{"compound": "monoclinic Y₃Pd₂Hg₄", "space_group": "C2/m", "method": "PET-OMAD-S (machine-learned potential)", "remark": "without LO-TO splitting", "highest Γ-point phonon frequency [cm⁻¹]": 167}
{"compound": "monoclinic C₄H₁₂Br₄CuN₂", "space_group": "C2/c", "system": "12 GPa", "method": "rVV10", "remark": "without LO-TO splitting", "highest Γ-point phonon frequency [cm⁻¹]": 3153}
{"compound": "hexagonal NbMnGa", "space_group": "P6₃/mmc", "method": "DFT-r2SCAN", "remark": "doubtful; without LO-TO splitting", "highest Γ-point phonon frequency [cm⁻¹]": 257}
{"compound": "hexagonal ordered Si₀.₅Ge₀.₅", "space_group": "P6̄m2", "system": "ε_biax = +1.5% in the (101̄0) plane", "measured": "Si0.5Ge0.5 (diamond-type random alloy, Fd-3m): highest zone-centre phonon 490 cm⁻¹ (film, 300 K, Raman scattering)", "method": "PET-MAD-S 1.6 (machine-learned potential)", "remark": "without LO-TO splitting", "highest Γ-point phonon frequency [cm⁻¹]": 450}